## SrMg2In (F-43m)
PET-OMAD-S (machine-learned potential) results
average volume per atom: 26.2 Å³ per atom

## BaScTe3 (C2/m)
optB88-vdW results
remark: doubtful: it relaxed to a cell whose proportions differ from the given one's by over 8%
average volume per atom: 38.3 Å³ per atom

## Cr4N (Cmmm)
PBEsol results
average volume per atom: 10.2 Å³ per atom

## Y4PSbBi2 (P2/m)
HSE06 results
average volume per atom: 28.6 Å³ per atom

## TiPtTe4 (P-3m1)
rVV10 results
average volume per atom: 27.8 Å³ per atom

## LiAgSr2As2 (P-4m2)
SOGGA results
average volume per atom: 23.0 Å³ per atom

## BaPbMo2O6 (Fm-3m)
r2SCAN results
average volume per atom: 13.0 Å³ per atom

## Pb2Mg2STe2Se (Amm2)
r2SCAN results
average volume per atom: 29.5 Å³ per atom

## Sr2CaAl (P4mm)
OFR2 results
average volume per atom: 38.7 Å³ per atom

## BiSbO4 (I41/a)
r2SCAN results
average volume per atom: 13.6 Å³ per atom
experimental value: BiSbO4 (C2/c): volume = 12.86 Å³/atom (293 K, diffraction)

## wurtz-stannite Cu2CdSiS4
r2SCAN results
average volume per atom: 19.1 Å³ per atom
experimental value: volume = 19.24 Å³/atom (diffraction)

## Mg2GeSe4 (I-42m)
PET-OMat-S (machine-learned potential) results
average volume per atom: 28.4 Å³ per atom